compound  symmetry  case  method  result  experimental value
ordered Ta0.5Nb0.5N  Imm2  -  RPA on RPBE's orbitals, for r2SCAN's lowest face  RPA surface energy 3.23 J m-2  -
CsSc16Te20  P-6m2  -  r2SCAN+rVV10  area-averaged γ of the equilibrium crystal shape (ECS) 0.29 J m-2; proportion of the equilibrium particle surface occupied by the dominant facet type 69 %; flatness of the minimum-surface-energy crystal shape 4.04; elongation of the equilibrium crystal shape 1; energy of formation for a particle 5 nanometres in size -1.294 eV/atom  -
MgCr2Pt9  P4/mmm  -  HSE06 hybrid DFT  calculated bandgap 0.00 eV  -
Sc7Ta2N7  I4/mmm  -  r2SCAN meta-GGA  calculated bandgap 0.00 eV  -
tin(IV) oxide  P321  -  r2SCAN meta-GGA  ΔEf -1.81 eV/atom  SnO2 (tetragonal, P42/mnm): formation enthalpy -580.7 kJ/mol (298 K)
Mg3Pt  Pm-3m  -  r2SCAN meta-GGA  ΔEf -0.50 eV/atom  Mg3Pt (P63cm): formation enthalpy -215.6 kJ/mol, or -0.5586 eV/atom (powder, 298 K, solution calorimetry)
(103) FeCo2Pd3 surface  P4/mmm  -  r2SCAN meta-GGA  E_surf 1.90 J m-2  -
(102) AgZn2BSe4 surface  I-42m  -  r2SCAN meta-GGA  ionization energy (IE) calculated with a semilocal XC functional 5.59 eV; semi-local DFT electron affinity (EA) 3.94 eV  -
(110) hollandite titanium(IV) oxide surface  -  on: cation  r2SCAN+U  E_ads (H2O, metal/metalloid ion site) -0.89 eV; E_ads (NH3, metal/metalloid ion site) -1.09 eV; E_ads(H2O) − E_ads(NH3) on a metal or metalloid ion 0.21 eV  -
CuAu  I41/amd  -  r2SCAN meta-GGA  total magnetic moment per atom 0.00 μB per atom  -
Pd2RhTe2Se  Pnma  -  DFT (PBEsol)  calculated bandgap 0.00 eV  -
(11-23) PtRuP8F24 surface  R3m  -  r2SCAN+rVV10  E_surf 0.10 J m-2  -